NiAu2F8 (P21/c): theory against experiment

Volume
- calculated, r²SCAN+U: 13.79 Å³/atom
- expt.: 13.70 Å³/atom (diffraction)
- expt.: 13.89 Å³/atom (diffraction)